Compound & Symmetry & System & Theory & Remark & Result & lab value \\
\hline
monoclinic bismuth manganite & C2/c & - & RPBE & the same as without the splitting, since it is a metal in RPBE & highest Γ phonon frequency (with NAC) 497 cm⁻¹ & - \\
triclinic Na$_2$Be$_4$(B$_2$O$_5$)(BO$_3$)$_2$ & P1 & - & r2SCAN0 & - & calculated min. direct gap 7.98 eV & - \\
mullite-type Bi$_2$Fe$_4$O$_9$ & - & - & HSE06+D3 & D3 may have made this false & cell parameter a 7.934 Å; unit cell dimension b 8.381 Å; cell length c 5.981 Å & a = 7.905, b = 8.428, c = 6.005 Å (diffraction, on the paper's own axes) \\
monoclinic Ba$_6$SbB$_3$S$_{12}$ & P2$_1$/c & - & r2SCANh & - & cell parameter a 12.976 Å; unit cell dimension b 21.213 Å; cell length c 8.499 Å; beta 101.89 ° & - \\
α-NiS & P63/mmc & - & r2SCAN & - & cell parameter a 3.469 Å; cell length c 5.401 Å & a = 3.439, c = 5.348 Å (NiAs type) \\
A15 V3Ge & Pm-3n & - & rev-vdW-DF2 & - & elastic tensor component C$_{33}$ 246 GPa; elastic tensor component C$_{44}$ 48.4 GPa; elastic tensor component C$_{66}$ 48.4 GPa & C44 70.66 GPa (A15, single crystal, 77 K) \\
marcasite-type ruthenium diphosphide & Pnnm & r²SCAN-relaxed geometry & r2SCANh & - & calculated min. direct gap 1.69 eV & - \\
RbTbSe2 & R-3m & - & BEEF-vdW & - & volume 32 Å3/atom & volume 30.37 Å³/atom (153 K, diffraction) \\